boron phosphide (R3m), C<sub>P</sub> defect, 1-in-25 replacement | r2SCAN+rVV10 (remark: doubtful) | substitution energy 1.19 eV
ClHK<sub>2</sub>(11-20) slab (R-3m), 6.4 Å thick | PBE | surface energy 0.26 J/m2
rutile GeO2 (P42/mnm), (100) surface, 8.9 Å film | SevenNet-0+D3(BJ) (machine-learned potential) | surface energy 1.17 J/m2
anhydrite II (calcium sulfate), Vac<sub>O</sub><sup>0</sup> defect (site 1 of 2), 48-atom simulation cell, with respect to the elemental phases | MACE-MPA-0 (machine-learned potential) | defect formation energy 3.08 eV
Cu-Sn compound Cu<sub>3</sub>Sn (P6<sub>3</sub>/mmc), (0001) slab, 8.5 Å thick | MACE-MPA-0 (machine-learned potential) | surface energy 0.84 J/m2
Ge<sub>4</sub>SiSn<sub>3</sub> (P-43m) | LDA | transverse speed of sound in a polycrystal 2.739 km/s | elastic Debye temperature 307.1 K
AlAs<sub>6</sub>B<sub>5</sub> (Pm), Vac<sub>B</sub><sup>0</sup> defect (site 4 of 5), 24-atom simulation cell, with respect to the elemental phases | PBE (remark: doubtful: it includes the strain energy of another functional's geometry) | defect formation energy 1.34 eV
6R-calcium disilicide (R-3m) | PET-MAD-S 1.6 (machine-learned potential) | energy of formation -0.42 eV/atom; vs observed: formation enthalpy = -0.52181 eV/atom
orthorhombic germanium selenide, sheet, number of layers: 4 | SCAN | calculated smallest direct gap 1.059 eV; vs observed: GeSe (Pnma): smallest direct gap = 1.52 eV (nanostructure, 4 layers, diffuse reflectance)
Cu-Sn compound CuSn<sub>4</sub> (Ccce) | BLYP | volume 27.7 Å³/atom
scandium aluminum nitride (ScAlN<sub>2</sub>) (P4/mmm) | LDA | energy of formation -1.79 eV/atom
Mg<sub>3</sub>S<sub>3</sub>TeZn (Amm2) | LDA | energy of formation -1.13 eV/atom
SrSnMoO6 (P312), neutral Sr interstitial, 27-atom cell, from the pure elements | PBEsol (remark: doubtful) | defect formation energy -2.26 eV
FeLiSSe(11-20) slab (P3m1), 5.3 Å thick | LDA (remark: doubtful) | mean distance to the nearest neighbour 2.214 Å | distance between the film's outermost nuclei 4.752 Å | shortest distance between two atoms 2.086 Å
GeSi2N4 (R3m), S substituting for N (site 4 of 4), 1 in 16 | PBE (remark: doubtful) | substitution energy 3.87 eV
Al<sub>5</sub>As<sub>5</sub>GaSb (Pm) | PBEsol | mean distance from Sb to its 4 nearest neighbours 2.601 Å | mean distance from As to its 4 nearest neighbours 2.474 Å
CaCdAsBr (P-6m2), (11-20) surface, 4.8 Å film | PBE+D3(BJ) | electron affinity 2.81 eV
ScCu3In2O6 (C2/m), (010) surface, 4.9 Å film | PBE | calculated smallest direct gap 0.783 eV
indium aluminum gallium nitride (InAlGaN<sub>3</sub>) (Cm) | PET-OMAD-S (machine-learned potential) | shear modulus (Hill average) 82.09 GPa | Young's modulus (Hill average) 211.3 GPa | highest zone-centre vibration of the computed cell 730.4 cm⁻¹ | energy of mixing from InAl2N3 and InGa2N3 in the Cm structure -0.990 meV/atom | Poisson's ratio (Hill average) 0.287 | Vickers hardness (empirical estimate) 12.39 GPa
HfNbO₄ (P2₁/c) | BLYP (remark: doubtful: it includes the strain energy of another functional's geometry) | energy of formation -3.13 eV/atom
Ge<sub>3</sub>N<sub>6</sub>P<sub>2</sub>Sn<sub>3</sub> (P-6) | PBE | density of states within about 0.4 eV of the Fermi level 0.181 states/eV per atom
hexagonal zinc sulfide(10-10) slab, 6.7 Å thick | PBE0@PBE | ionization energy 7.25 eV; vs observed: ZnS (phase not stated): ionisation energy = 7.6 eV
Ta-Ni compound TaNi<sub>3</sub> (Pmmn), (100) slab, 8.5 Å thick | optB88-vdW | density of states within about 0.2 eV of the Fermi level 0.707 states/eV per atom
CrSiTe3 (R-3), neutral Si interstitial, 30-atom cell, from the pure elements | PET-OMat-S (machine-learned potential) (remark: doubtful: it includes the strain energy of another functional's geometry) | defect formation energy 2.07 eV